1. tetragonal In$_5$GaP$_4$As$_2$ [P$\bar{4}$m2, no. 115], Ge dopant on a P site (GeP) (next to 4 In), 1-in-8 replacement: HSE06 calculated largest energy gap near the Fermi level 0.646 eV, calculated energy separation between the highest filled and lowest empty states 0.000 eV
2. monoclinic LaInZnTeSe$_2$ [Pm, no. 6]: TM (remark: doubtful: it includes the strain energy of another functional's geometry) ΔE$_f$ -0.95 eV per atom
3. cubic MgHfCuZn intermetallic [F$\bar{4}$3m, no. 216]: LDA (remark: doubtful) density of states N(E) averaged over approximately E$_F$ ± 0.4 eV 0.376 states/eV per atom
4. hexagonal diamond Si, substitutional Cu atom (CuSi), 1-in-72 replacement: r²SCAN+rVV10 (remark: doubtful) substitution energy E$_{sub}$ 1.90 eV
5. rhombohedral zinc aluminum tin oxide (ZnAl$_2$SnO$_6$) [R3, no. 146], neutral missing Al atom (VAl) (site 1 of 2), 40-atom host supercell: PBEsol net spin magnetization integrated over the cell 3 μB, largest atomic spin magnetic moment 0.323 μB
6. monoclinic InTaO$_4$, Zn dopant on an In site (ZnIn), 12.5% Zn doping: LDA (remark: doubtful: the moment doesn't fit the electron count, so bands are partly filled on this k-mesh) calculated largest energy gap near the Fermi level 3.455 eV, calculated energy separation between the highest filled and lowest empty states 0.000 eV
7. orthorhombic Cs$_2$CaClI$_3$ [Immm, no. 71], (010) slab, 12.1 Å thick layer: HSE06 ionization potential (IP) 6.25 eV
8. tetragonal hafnium vanadium germanide (HfVGe) [P4/nmm, no. 129], (001) slab, 7.2 Å thick layer: HSE06 calculated band gap 0.00 eV
9. B19 TiPd, Pt dopant on a Pd site (PtPd), 1-in-16 replacement: PBEsol density of states N(E) averaged over approximately E$_F$ ± 0.4 eV 1.161 states/eV per atom
10. ordered Hf$_{0.75}$Ti$_{0.25}$SSe, Nb dopant on a Hf site (NbHf) (site 2 of 3) in a sheet, 1-in-9 replacement: r2SCAN work function 5.38 eV
11. orthorhombic Zr$_5$In$_3$ intermetallic [Fmmm, no. 69], (110) slab, 7.6 Å thick layer: r²SCAN+rVV10 (remark: doubtful: it includes the strain energy of another functional's geometry) specific surface energy 1.63 J/m^2
12. CaAl2Te4 [I422], Sb substituting for Te, 1 in 16: r2SCAN net spin magnetization integrated over the cell 0.999 μB, largest atomic spin magnetic moment 0.281 μB
13. monoclinic barium strontium titanium selenide (BaSrTiSe$_4$) [P2$_1$/m, no. 11], Zr dopant on a Ti site (ZrTi), 1-in-4 replacement: PBEsol calculated largest energy gap near the Fermi level 1.662 eV, calculated energy separation between the highest filled and lowest empty states 1.662 eV
14. monoclinic MnBiS$_2$Br [C2/m, no. 12], neutral Bi-on-S antisite (BiS) (3-fold site), 30-atom host supercell: r2SCAN (remark: not the ground state) calculated largest energy gap near the Fermi level 0.455 eV, calculated energy separation between the highest filled and lowest empty states 0.000 eV
15. trigonal SrCoO$_6$At [P312, no. 149]: PET-MAD-S 1.6 (machine-learned potential) minimum optical phonon frequency ω$_{min}$ at the Γ point (imaginary modes negative) 122.0 cm^-1
16. trigonal tantalum tungsten molybdenum phosphide (TaWMo$_2$P$_4$) [P3m1, no. 156], (11$\bar{2}$0) slab, 8.1 Å thick layer: PBEsol work function 4.50 eV
17. tetragonal CoPd$_2$Al$_3$ intermetallic [P4/mmm, no. 123]: N12 (remark: doubtful: it includes the strain energy of another functional's geometry) ΔE$_f$ -0.79 eV per atom
18. rhombohedral Zr$_6$ON$_3$ [R3, no. 146]: MACE-MPA-0 (machine-learned potential) Voigt–Reuss–Hill shear modulus 94.58 GPa, modulus of elasticity (Hill average) 244.2 GPa, highest phonon frequency at q = 0 for the cell used in the calculation 513.6 cm^-1, mixing enthalpy with respect to R$\bar{3}$c Zr$_3$O$_2$ and R$\bar{3}$c Zr$_3$N$_2$ 9.278 meV per atom, Voigt-Reuss-Hill Poisson ratio ν$_{VRH}$ 0.291, aggregate compressional wave velocity V$_P$ 6.838 km s⁻¹
19. monoclinic ordered Mn$_2$Ga$_{0.5}$Al$_{2.5}$ [C2/m, no. 12]: PBEsol average volume per atom 14.1 Å³/atom
20. lanthanum gold germanide (LaAuGe), thin (11$\bar{2}$0)-oriented layer, about 9 Å thick, orientation given in the ordered crystal's axes, with cadmium in place of the outermost gold: HISS calculated band gap 0.00 eV
21. Ga3As2Sb [Cmc21], (110) surface, 8.1 Å film: HISS+SOC calculated band gap 1.90 eV
22. Al2BP3 [Imm2]: SevenNet-0+D3(BJ) (machine-learned potential) ΔE$_f$ -0.38 eV per atom
23. AgSnCrSe3 [Cmcm]: PBEsol a 3.720 Å, b-axis lattice constant 14.43 Å, c 10.13 Å, theoretical density 6.299 g cm⁻³, ⟨d$_{NN}$⟩ 2.552 Å, minimum distance between any two atoms 2.500 Å
24. In5N2P2Sb [I-4m2], (100) surface, 3.9 Å film: r2SCAN (remark: doubtful: the gap is so narrow that the bands may be crossed or inverted) calculated direct gap E$_g$,dir 0.138 eV
25. trigonal ruthenium cobalt lead oxide (RuCoPbO$_6$) [P312, no. 149]: HSE06 largest atomic spin magnetic moment 1.032 μB
26. Co4Ni3Ag [P-4m2], neutral Co vacancy (site 1 of 3), 32-atom cell, from the pure elements: r2SCAN formation energy E$_f$ 1.61 eV
27. Ba2Pt6AlP [R-3m], (11-20) surface, 6.5 Å film: PBEsol specific surface energy 1.14 J/m^2
28. tetragonal barium oxide (Ba$_3$O$_2$) [I4$_1$md, no. 109], (110) slab, 5.5 Å thick layer: optB88-vdW work function 0.98 eV
29. Sr3Cu4Al2 [C2/m], (110) surface, 16.0 Å film: SG4 work function 2.78 eV
30. tetradymite (Bi$_2$Te$_2$S) [R$\bar{3}$m, no. 166]: TASK calculated largest energy gap near the Fermi level 1.085 eV, calculated energy separation between the highest filled and lowest empty states 1.085 eV [measured: band gap 0.22 eV (polycrystal, from the Seebeck coefficient against temperature)]
31. trigonal InAl$_2$PSb$_2$ [P3m1, no. 156]: PBEsol single-crystal elastic constant C33 110.8 GPa, single-crystal elastic constant C44 24.30 GPa, Voigt-Reuss-Hill Poisson ratio ν$_{VRH}$ 0.290, empirical Vickers hardness estimate 4.108 GPa, aggregate compressional wave velocity V$_P$ 4.559 km s⁻¹, speed of sound (shear waves, polycrystal) 2.481 km s⁻¹
32. HfNb2Ge [Cmcm], (001) surface, 4.1 Å film: PBEsol calculated band gap 0.00 eV